beta-tetrathiafulvalene (C6H4S4): theory against experiment

### Volume
| source | value | notes |
|---|---|---|
| rVV10 | 14.14 Å³/atom | calculated |
| HSE06+D3 | 14.94 Å³/atom | calculated |
| CHGNet 0.3.0+D3(BJ) (machine-learned potential) | 14.49 Å³/atom | calculated |
| r2SCAN+rVV10 | 13.93 Å³/atom | calculated |
| r2SCAN+D3(BJ) | 14.15 Å³/atom | calculated |
| PET-OMat-S+D3(BJ) (machine-learned potential) | 14.08 Å³/atom | calculated |
| measured | 14.46 Å³/atom | 100 K, diffraction |